Calculations on cubic CuGaNiRu [F-43m, cubic] with HSE06 yield a DOS within ~0.2 eV of EF of 0.642 states/eV per atom and a Fermi velocity averaged over the Fermi surface of 4.929 10⁵ m/s.

Calculations on InAsS3Se [P1] with GGA-PBEsol (remark: doubtful) yield a harmonic mean of the directional hole effective masses of 0.952 m0.

Calculations on LuRuIrGa2 [I-4m2] with r²SCAN yield a c-axis resistivity–mean free path product of 55.69 10⁻¹⁶ Ω m².

With rev-vdW-DF2, we obtain for cubic AlCuIrMg [F-43m, cubic] a theoretical band gap Eg of 0.00 eV.

Calculations on ZrTi2Ag [P4/mmm] with r²SCAN yield a formation enthalpy of 0.05 eV atom⁻¹.

Calculations on trigonal Ge2S3Sr [P-3m1, trigonal] with LDA yield an atomic volume of 21.3 Å³ per atom.

Calculations on cubic Ca4Ru [Pm-3m, cubic] with SCAN yield a DOS within ~0.2 eV of EF of 0.784 states/eV per atom.

Calculations on Ag3ZrF7 [Cm] (on the lattice of Ag3TiF7) with r²SCAN (remark: without LO-TO splitting) yield a highest-frequency Γ mode without LO–TO splitting of 563 1/cm.

Calculations on monoclinic AuCsKSb [P2_1/m, monoclinic] with r2SCAN+D3(BJ)-ATM (remark: doubtful: it includes the strain energy of another functional's geometry) yield a formation enthalpy of -0.62 eV atom⁻¹.

With r²SCAN, we obtain for TiCoNiZn [F222] an atomic volume of 12.0 Å³ per atom.

Calculations on rhombohedral GeNiO3 [R3c, rhombohedral] with HSE06 (remark: not the ground state) yield a theoretical band gap Eg of 3.03 eV.

Calculations on tetragonal Ag3Br3INa [P4/mmm, tetragonal] with r²SCAN yield an atomic volume of 26.0 Å³ per atom.

With rVV10, we obtain for orthorhombic C3GePb3Sn [Pmm2, orthorhombic] a formation enthalpy of 1.11 eV atom⁻¹.

Calculations on trigonal CN2TiV2 [P-3m1, trigonal] with r²SCAN yield a c-axis resistivity–mean free path product of 6.994 10⁻¹⁶ Ω m².

Calculations on tetragonal zircon bismuth vanadate [I4_1/amd, tetragonal] ((001)-plane biaxial strain: +2.25%, cell clamped out of plane) with PET-OMAD-S (machine-learned potential) yield a lowest zone-center optical phonon frequency (negative if imaginary) of 29.67 1/cm.

With GGA-PBEsol, we obtain for tetragonal Pb4SnTe5 [I4/mmm, tetragonal] a formation enthalpy of -0.36 eV atom⁻¹.

Calculations on tetragonal CdCs2O4Zr [I-4, tetragonal] with LDA yield a theoretical band gap Eg of 2.95 eV.

Calculations on LiSrCuF6 [P312] (+2.25% uniaxial strain along [1-100]) with LDA yield an atomic volume of 12.3 Å³ per atom.

Calculations on rhombohedral Al3Hf2W [R-3m, rhombohedral] (+3% [0001] uniaxial strain) with AM05 yield a DOS within ~0.2 eV of EF of 0.658 states/eV per atom, a strain energy per atom of 10.80 meV per atom and an axial stress under uniaxial loading (tensile positive) of 6.779 GPa.

With SevenNet-l3i5 (machine-learned potential), we obtain for trigonal CoFe2 [P-3m1, trigonal] an atomic volume of 11.7 Å³ per atom.

With HSE06, we obtain for Co2PtPdSi2 [P4mm] a theoretical band gap Eg of 0.00 eV.

With r2SCAN+rVV10, we obtain for AlAsSiSe [P3m1] a theoretical band gap Eg of 1.12 eV.

Calculations on high-temperature barium germanate with EV93 yield an average electronic part of the relative permittivity of 3.155 and a mean long-wavelength refractive index of 1.776. In the lab, BaGeO3 (hexagonal) shows a refractive index of 1.678 (at 589 nm, least principal value).

Calculations on cubic Ba4O3 [P-43m, cubic] with vdW-DF-C09 yield a formation enthalpy of -2.33 eV atom⁻¹.

With Stillinger-Weber (force field), we obtain for orthorhombic CdHg4Se4Te [Imm2, orthorhombic] an atomic volume of 29.2 Å³ per atom.

With HSE06, we obtain for tetragonal ordered Ba0.8Ca0.2O [I4/m, tetragonal] an atomic volume of 19.7 Å³ per atom.

With PET-MAD-S 1.6 (machine-learned potential), we obtain for rhombohedral AuS2Sc [R3m, rhombohedral] (remark: without LO-TO splitting) a highest-frequency Γ mode without LO–TO splitting of 388 1/cm.

Calculations on Fe3Ge [Pm-3m] (-3% uniaxial strain along [111]) with LDA yield an atomic volume of 11.0 Å³ per atom. When unstrained Fe3Ge (P63/mmc) is measured, the volume is 12.21 Å³/atom (diffraction).

With SevenNet-l3i5 (machine-learned potential), we obtain for pyrite-type nickel diarsenide an atomic volume of 16.2 Å³ per atom. Measurements on it find a volume of 16.01 Å³/atom (diffraction).

Calculations on monoclinic Ba2BiO6Ta [C2/m, monoclinic] (-2% [001] uniaxial strain) with GGA-PBEsol (remark: without LO-TO splitting) yield a highest-frequency Γ mode without LO–TO splitting of 768 1/cm.

Calculations on InSiS3 [P-31m] (-1% biaxial strain in the (0001) plane) with vdW-DF3-opt2 yield a strain energy per atom of 2.206 meV per atom and an average in-plane stress (σxx + σyy)/2 (tensile > 0) of -1.549 GPa.

With GGA-PBEsol, we obtain for Zn4SeS2Te [I-4] (-1% biaxial strain in the (100) plane) a strain energy per atom of 1.154 meV per atom and an average in-plane stress (σxx + σyy)/2 (tensile > 0) of -0.851 GPa.